Computed values

crystal & symmetry & system & functional & remark & atomic volume [Å³ per atom] & measured \\
\hline
Ge2Ga2Te5 & P-3m1 & -2.4% biaxial strain in the (0001) plane & r²SCAN+rVV10 & - & 26.1 & - \\
Ge2BiGaTe5 & P3m1 & - & rev-vdW-DF2 & - & 29.0 & - \\
CdGa2S4 & Cccm & - & PET-OMat-S (machine-learned potential) & - & 21.9 & CdGa2S4 (I-4): volume = 22.37 Å³/atom (diffraction) \\
stannite-type Ag$_2$ZnSnS$_4$ & - & (100) biaxial strain, ε = +0.8% & PET-OMAD-S (machine-learned potential) & - & 22.3 & - \\
BaBiS$_2$Br & I4mm & - & SevenNet-l3i5 (machine-learned potential) & doubtful: it relaxed to a cell whose proportions differ from the given one's by over 8% & 38.8 & - \\
BN & Fmm2 & [010] axis strained uniaxially by +1% & rev-vdW-DF2 & - & 9.0 & unstrained BN (F-43m): volume = 5.91 Å³/atom (diffraction) \\
Zr$_2$TiVSi$_4$ & Pmm2 & at 9 GPa & AM05 & - & 14.9 & - \\
BaFe2PAs & I4mm & - & SCAN & - & 18.4 & - \\
NbMo3 & R-3m & - & MACE-MPA-0 (machine-learned potential) & - & 16.3 & - \\
PbSnSbCl & R3m & (0001) biaxial strain, ε = +2% & PBEsol & - & 30.0 & - \\
Fe$_4$Ni & C2/m & - & PET-OMat-S (machine-learned potential) & - & 11.6 & - \\
LiMn2Te4 & Fd-3m & - & PBE & - & 26.8 & - \\
Cu$_2$CN$_2$ & I4/mmm & (100) biaxial strain, ε = -1.5% & r2SCAN & - & 12.1 & - \\
MgGeN$_2$ & P3m1 & - & rev-vdW-DF2 & - & 12.1 & - \\
WReS$_4$ & P$\bar{6}$m2 & at 1 GPa & rev-vdW-DF2 & - & 17.4 & - \\
hexagonal Ge$_2$Sb$_2$Te$_5$ & P$\bar{3}$m1 & [11$\bar{2}$0] axis strained uniaxially by +2% & rev-vdW-DF2 & - & 30.4 & - \\
Ba$_2$SrTi$_3$O$_9$ & Amm2 & (001) biaxial strain, ε = -1.6% & PET-OMAD-S (machine-learned potential) & - & 12.1 & - \\
SrCa2F6 & I4/mmm & - & PET-MAD-S 1.6 (machine-learned potential) & - & 14.4 & - \\
SrAuBi & P63/mmc & -1% biaxial strain in the (10-10) plane & PBE & - & 30.4 & unstrained SrAuBi (P63/mmc): volume = 28.80 Å³/atom (diffraction) \\
CsPbSnI$_5$ & Fmmm & [010] axis strained uniaxially by -0.5% & revPBE+D3(BJ) & - & 40.3 & - \\
BaSrZr$_2$S$_6$ & P$\bar{6}$m2 & - & PET-OMat-S (machine-learned potential) & - & 25.3 & - \\
Hf$_3$Zr$_3$AlSn & R$\bar{3}$ & - & SevenNet-l3i5 (machine-learned potential) & - & 21.2 & - \\
InGa$_5$N$_6$ & Cm & (001) biaxial strain, ε = -1% & LDA & - & 11.7 & - \\
SnGe & P6$_3$/mmc & - & PBEsol & doubtful: it relaxed to a cell whose proportions differ from the given one's by over 8% & 23.6 & - \\
Au$_2$MgSnTe$_4$ & I$\bar{4}$2m & at 1 GPa & PBEsol & - & 31.6 & - \\
LiCuTi4S8 & F-43m & - & GFN1-xTB (tight binding) & - & 17.3 & - \\
β-W-type Nb$_3$In & - & - & PET-OMAD-S (machine-learned potential) & - & 18.2 & volume = 18.64 Å³/atom (diffraction) \\
TiNbO$_4$ & Cmmm & - & PBE & - & 11.3 & - \\
SnGeO$_4$ & Cmmm & at 5 GPa & rigid-ion Morse (force field) & - & 10.4 & - \\
NaLiTa$_2$O$_6$ & R3 & [1$\bar{1}$00] axis strained uniaxially by -3% & PBEsol & - & 11.1 & - \\
Pd3Ni3GeSi2 & P-6 & -3% biaxial strain in the (0001) plane & revTPSS & - & 12.4 & - \\
TmFe6Co6C6 & R-3m & - & PBE & - & 9.5 & - \\